- Heusler MnFe₂Si: HSE06+D3 (remark: in its own antiferromagnetic order) magnetic moment per atom 0.0 μB per atom; vs expt.: saturation moment per atom = 0.55 μB (polycrystal, 3 K, vibrating sample magnetometry)
- rutile-type ruthenium dioxide: AM05 magnetic moment per atom 0.0 μB per atom
- cubic SnCoTi [F-43m]: BEEF-vdW magnetic moment per atom 0.3 μB per atom; vs expt.: saturation moment per atom = 0.119 μB (C1_b half-Heusler)
- cubic thallium manganese chloride: AM05 (remark: in its own antiferromagnetic order) magnetic moment per atom 0.0 μB per atom
- hexagonal Ni₁₃Nd₃B₂ [P6/mmm]: MS2 (remark: in its own antiferromagnetic order; 4f moments left out) magnetic moment per atom 0.0 μB per atom; vs expt.: Ni13Nd3B2 (phase not stated): saturation moment per atom = 0.381 μB (4.2 K, at 9 T)
- CuF [F-43m]: MS2 magnetic moment per atom 0.0 μB per atom
- Heusler MnRh₂Ge [Fm-3m]: SCAN magnetic moment per atom 1.3 μB per atom; vs expt.: saturation moment per atom = 1.155 μB (saturation magnetisation)
- γ-titanium aluminide [P4/mmm]: optB86b-vdW magnetic moment per atom 0.0 μB per atom